Calculated properties

With PET-OMat-S (machine-learned potential), we obtain for Sn2Cu3Co3 (No. 160) a C11 of 197.9 GPa, a C12 of 109.5 GPa, a C13 of 84.42 GPa, a C33 of 205.0 GPa and a C44 of 17.52 GPa. Calculations on PbHfSr2O6 (No. 225) (under an applied pressure of 1.5 GPa) with r2SCAN (remark: doubtful) yield an electron effective mass of 0.35 m0. Calculations on HfZrO4 (No. 119) with PBEsol (remark: doubtful) yield a reciprocal of the direction-averaged inverse hole effective mass of 1.138 m0. Calculations on fcc Ir with PBE yield a density of states within about 0.2 eV of the Fermi energy of 0.983 states/eV per atom, a mean magnitude of the group velocity on the Fermi surface of 7.411 10⁵ m/s, a direction-averaged Drude plasma frequency of 10.37 eV and a ρ × λ (directional average) of 3.754 10⁻¹⁶ Ω m². In the lab, Ir (Fm-3m) shows a product of resistivity and mean free path of 3.8 10⁻¹⁶ Ω m² (film, 295 K, by Fuchs' model, Fuchs-Sondheimer fit of resistivity against thickness). With r2SCAN, we obtain for wurtzite InSb a lowest zone-centre optic mode frequency (negative when imaginary) of 32.16 cm^-1. With LDA, we obtain for PbZnAc2 (No. 225) an E_form of -0.35 eV per atom. With PBE, we obtain for PbNi2As (No. 62) a largest atomic spin magnetic moment of 0.000 μ_B. With PET-OMat-S (machine-learned potential), we obtain for Zn5S3Te2 (No. 119) a volume per atom of 23.7 Å³/atom. Calculations on a two-dimensional (2D) nanosheet of SnSTe (both in-plane lattice constants changed by -0.5%) with LDA (remark: doubtful) yield a density of states within about 0.2 eV of the Fermi energy of 0.274 states/eV per atom. With PBEsol, we obtain for Y2GaSc2N5 (No. 139) (under uniaxial strain of +1% in the [100] direction, other dimensions fixed) an elastic strain energy of 1.263 meV atom⁻¹ and a σ (uniaxial, tension positive) of 3.333 GPa. Calculations on Ni6PtFe (No. 63) with PET-OMat-S (machine-learned potential) yield a lowest zone-centre optic mode frequency (negative when imaginary) of 96.39 cm^-1. With r2SCAN, we obtain for Na3LiNb4O12 (C2) (+0.75% biaxial strain in the (001) plane) an electron effective mass of 3.25 m0. With GFN1-xTB (tight binding), we obtain for Ge4SnC3 (No. 156) (+0.5% equibiaxial strain in (0001)) a theoretical bandgap energy of 0.00 eV. With PBEsol, we obtain for MnCo2Ge (Fm-3m) a magnetic moment of 1.25 μB per atom. Experiment gives it a saturation moment per atom of 1.27 μB (low temperature compared to Tc, SQUID magnetometry). With PBE, we obtain for NiPd4Mn3Ge2 (No. 166) a magnetic moment of 1.26 μB per atom. With PBE, we obtain for La5Fe6Co13 (R-3m) a magnetic moment of 1.22 μB per atom. Calculations on PbGeO2 (No. 62) with HSE06@PBE yield a theoretical bandgap energy of 2.63 eV. Calculations on HfSSe (No. 10) (+2.25% equibiaxial strain in (100)) with PBE+D3(BJ) yield an elastic strain energy of 9.695 meV atom⁻¹ and an avg. in-plane stress (+ = tension) of 3.187 GPa. Calculations on TiSSe (No. 164) (uniaxially strained by -1% along [1-100]) with GFN1-xTB (tight binding) (remark: doubtful: it relaxed to a cell whose proportions differ from the given one's by over 8%) yield a density of states within about 0.2 eV of the Fermi energy of 0.587 states/eV per atom, an elastic strain energy of 0.313 meV atom⁻¹ and a σ (uniaxial, tension positive) of -0.877 GPa. Calculations on CuAgCo (No. 156) with PBEsol yield a density of states within about 0.4 eV of the Fermi energy of 0.847 states/eV per atom and a largest atomic spin magnetic moment of 1.640 μ_B. With LDA, we obtain for w-AlN an average electronic part of the relative permittivity of 4.531, a n∞ (orientational average) of 2.128 and a birefringence n∥ − n⊥ relative to the optic axis of 0.051. In the lab, it shows an electronic permittivity of 4.6 and a refractive index of 2.1 (infrared). Calculations on SnVTe4 (No. 10) with rev-vdW-DF2 (remark: doubtful: it includes the strain energy of another functional's geometry) yield an E_form of -0.19 eV per atom. With GW (G₀W₀@LDA), we obtain for rock-salt BaS (Fm-3m) (+1% biaxial strain in the (001) plane) a theoretical lowest direct bandgap of 3.731 eV. Experimentally, unstrained BaS (NaCl structure, Fm-3m) has a smallest direct gap of 3.94 eV (2 K, at X). With LDA, we obtain for B2 AlNi (No. 221) (+1.6% equibiaxial strain in (111), other strain components zero) a density of states within about 0.2 eV of the Fermi energy of 0.406 states/eV per atom, a mean magnitude of the group velocity on the Fermi surface of 7.491 10⁵ m/s, an elastic strain energy of 7.730 meV atom⁻¹ and an avg. in-plane stress (+ = tension) of 6.793 GPa. Calculations on AlB2N3 (Cm) (at 4 GPa) with rev-vdW-DF2 yield a longest Al bond length in the first coordination shell of 1.972 Å and a relative volume change of -4.863 %. With PBEsol, we obtain for fcc W a density of states within about 0.2 eV of the Fermi energy of 1.244 states/eV per atom and a mean magnitude of the group velocity on the Fermi surface of 4.908 10⁵ m/s. With SevenNet-l3i5 (machine-learned potential), we obtain for CoTiGeSi3 (No. 5) a Voigt–Reuss–Hill shear modulus of 34.04 GPa and a VRH-averaged elastic modulus E of 94.66 GPa. With PBEsol, we obtain for Ge3Si (No. 156) (+5.4% [1-100]/[0001] shear strain) (remark: without LO-TO splitting) a top zone-centre optical mode of 396 cm^-1. With PBEsol, we obtain for PbGeCSi (No. 160) (under an applied pressure of 4 GPa) a density of states within about 0.2 eV of the Fermi energy of 0.348 states/eV per atom and a mean magnitude of the group velocity on the Fermi surface of 9.708 10⁵ m/s. With rSCAN, we obtain for IrVSi (No. 216) an E_form of -0.73 eV per atom. With r2SCAN, we obtain for Ru2NbTi (No. 123) a density of states within about 0.2 eV of the Fermi energy of 0.695 states/eV per atom and a mean magnitude of the group velocity on the Fermi surface of 3.677 10⁵ m/s. With revTPSS, we obtain for Rb2CrF6 (Fm-3m) a magnetic moment of 0.22 μB per atom.